Simulation summary

Al2InGa3Sb6 (space group P31m), (10-10) surface, 19.7 Å film
functional: HSE06
calculated band gap: 1.21 eV

lithium niobate (space group C2/c), (001) surface plane, 14.7 Å film
functional: HSEsol
calculated band gap: 4.10 eV
lab value: bulk LiNbO3 (R3c): band gap = 4.19 eV (ultraviolet reflectivity)

3C-silicon carbide, (110) surface plane, 15.5 Å film, hydrogen-capped
functional: HSE06@PBE
calculated band gap: 2.62 eV
lab value: bulk SiC (3C, F-43m): band gap = 2.36 eV (298 K)

tetradymite-type Sb$_2$SeTe$_2$, freestanding sheet, 1 layer
functional: HSE06
calculated band gap: 0.99 eV
lab value: bulk Sb2SeTe2 (R-3m): band gap = 0.34 eV (296 K, optical transmission)